Calculated properties

With DFT (PBE), we obtain for cubic lead hafnate [Pm-3m, cubic] a computed smallest direct gap of 2.477 eV. In experiments on PbHfO3 (perovskite, Pbam), the band gap is 3.4 eV (optical measurement). With DFT (r2SCAN), we obtain for an ultrathin sheet of Pb2NBr a computed smallest direct gap of 1.385 eV. Calculations on TiSi2O6 [C222, orthorhombic] (ε_biax = -3% in the (001) plane) with r²SCAN0 yield a computed smallest direct gap of 7.049 eV. With GW (G0W0 from PBEsol), we obtain for ScBiAl2O6 [P4/mmm, tetragonal] a computed smallest direct gap of 3.836 eV. With TPSS, we obtain for Sr3ZrTi2O9 [Cmmm, orthorhombic] (ε_biax = -1.5% in the (001) plane) a computed smallest direct gap of 2.677 eV. With RPBE, we obtain for zinc-blende gallium nitride a computed smallest direct gap of 1.818 eV. Measurements on it find a band gap of 3.3 eV (zincblende, extrapolated to 0 K). Calculations on ordered W0.25Mo0.75Te2 [Pmm2, orthorhombic] (ε_biax = -2% in the (010) plane) with HSE06@PBE yield a computed smallest direct gap of 1.182 eV. Calculations on an ultrathin sheet of ordered Hf0.5Ti0.5STe0.25Se0.75 (uniaxial strain εxx = +1.5%, x ∥ shortest lattice vector) with hybrid DFT (HSE06) yield a computed smallest direct gap of 0.728 eV. Calculations on TiPN3 [Amm2, orthorhombic] with DFT (r2SCAN) yield a computed smallest direct gap of 0.900 eV. With HSE06@PBE, we obtain for ordered Ca0.5Sr0.5HfO3 [P4/mmm, tetragonal] (at a pressure of 10 GPa) a computed smallest direct gap of 5.922 eV. With HSE06@PBE, we obtain for scheelite-type CaMoO4 [I41/a] a computed smallest direct gap of 5.197 eV. When it is measured, the band gap is 4.76 eV (single crystal, optical absorption edge). Calculations on ordered Sc0.75Al0.25N [R-3m, rhombohedral] with HSEsol yield a computed smallest direct gap of 2.602 eV.